We ran HISS on a KGaH$_{2}$(001) slab (Cmcm) (13.5 Å slab) and found that its theoretical electronic band gap is 0.35 eV.

We ran HSE12s on AgHS (Ama2) and found that its theoretical electronic band gap is 2.19 eV.

When a PdAg$_{8}$(100) slab (I4/mmm) (8.6 Å slab) is calculated with HISS, the theoretical electronic band gap is 0.00 eV.

When a Nb$_{3}$W$_{4}$Mo(110) slab (P4mm) (11.2 Å slab) is calculated with HSEsol, the theoretical electronic band gap is 0.00 eV.

We ran HSE12 on a MgZn$_{2}$S$_{2}$Te(010) slab (Imm2) (10.2 Å slab) and found that its theoretical electronic band gap is 2.43 eV.

We ran HSE06 on a Nb$_{8}$Au(100) slab (I4/mmm) (4.8 Å slab) and found that its theoretical electronic band gap is 0.00 eV.

When a CaSb(10$\bar{1}$0) slab (P6$_{3}$/mmc) (12.3 Å slab) is calculated with r²SCAN+SOC, the theoretical electronic band gap is 0.00 eV.

We ran PBEsol on a GaAl$_{2}$P$_{3}$(110) slab (Cmc2$_{1}$) (7.6 Å slab) and found that its theoretical electronic band gap is 1.84 eV.

We ran HSE06 on a Ti$_{2}$Fe(110) slab (I4/mmm) (8.3 Å slab) and found that its theoretical electronic band gap is 0.00 eV.

When Sn$_{4}$PSe$_{3}$ (I4/mmm) is calculated with LDA, the theoretical electronic band gap is 0.00 eV.

When CdHg2S3 (I-4m2) is calculated with HISS+SOC, the theoretical electronic band gap is 1.31 eV.

We ran r2SCAN on Zr6InC (R-3) and found that its theoretical electronic band gap is 0.00 eV.

When FrCuO (Cmcm) is calculated with r²SCAN+D4, the theoretical electronic band gap is 1.04 eV.

We ran HSE06 on a Co$_{3}$Ag$_{2}$Cu$_{2}$(100) slab (I4mm) (4.0 Å slab) and found that its theoretical electronic band gap is 0.00 eV.

When ordered Sc$_{0.5}$Al$_{0.5}$N (P3m1) is calculated with HSE12, the theoretical electronic band gap is 4.76 eV.

When MgGeO$_{3}$ ilmenite is calculated with r2SCAN, the theoretical electronic band gap is 4.86 eV. Measurements on MgGeO3 (Pbca) find an optical gap of 5.68 eV (polycrystal, 295 K, diffuse reflectance).

We ran LDA on a (111) film of AuGa2 (about 10 Å thick, with In for the outermost Ga) and found that its theoretical electronic band gap is 0.00 eV.

When Pt$_{5}$Te (C2/m) is calculated with PBEsol, the theoretical electronic band gap is 0.00 eV.

When a V$_{2}$Pd(100) slab (P4/nmm) (7.4 Å slab) is calculated with PBEsol+DMFT, the theoretical electronic band gap is 0.00 eV.

We ran HSE06 on wurtzite CdTe (P63mc) and found that its theoretical electronic band gap is 1.56 eV. Experimentally, CdTe (P63mc) has a band gap of 1.47 eV (film, UV-Vis absorption).

When the (010) surface of Sr5Si4 (C2/m) (7.2 Å film) is calculated with HISS, the theoretical electronic band gap is 0.00 eV.

When a Ba$_{2}$YO$_{3}$F(100) slab (P4/nmm) (10.8 Å slab) is calculated with HSE12s, the theoretical electronic band gap is 3.60 eV.

When a Ca$_{3}$Ag$_{3}$As$_{2}$Sb(10$\bar{1}$0) slab (P$\bar{6}$2m) (6.2 Å slab) is calculated with PBEsol, the theoretical electronic band gap is 0.00 eV.

When TaAu$_{4}$ (I4/mmm) is calculated with HSE12s, the theoretical electronic band gap is 0.00 eV.